DFT results

When Sb2Se2Te [R-3m] is calculated with PBE+D3(BJ) (remark: doubtful: the gap is so narrow that the bands may be crossed or inverted), the theoretical smallest direct gap is 0.142 eV.
We ran DFT (r2SCAN) on Al2PAs [P3m1] and found that its theoretical smallest direct gap is 2.523 eV.
When barium disulfide [C2/c] is calculated with HSE06@PBE, the theoretical smallest direct gap is 2.643 eV.
We ran DFT (r2SCAN) on Ga4InAs4Sb(11-20) [R3m] (8.3-Å-thick slab) and found that its theoretical smallest direct gap is 1.354 eV.
We ran DFT (PBE) on ZnCdMg2S4(11-20) [P3m1] (8.1-Å-thick slab) and found that its theoretical smallest direct gap is 2.602 eV.
When a 2D sheet of δ-gallium selenide (3 ML) is calculated with rev-vdW-DF2, the theoretical smallest direct gap is 1.132 eV. In experiments on GaSe (P63mc), the band gap is 3.5 eV (film, 1 layer, 77 K, scanning tunnelling spectroscopy).
We ran DFT (LDA) on AlGaAsSb(11-20) [R3m] (10.6-Å-thick slab) and found that its theoretical smallest direct gap is 0.783 eV.
When α-quartz germania(0001) (11.5-Å-thick slab) is calculated with HSE06@PBE, the theoretical smallest direct gap is 5.367 eV. When bulk GeO2 (hexagonal, quartz type, P3121) is measured, the band gap is 6.6 eV.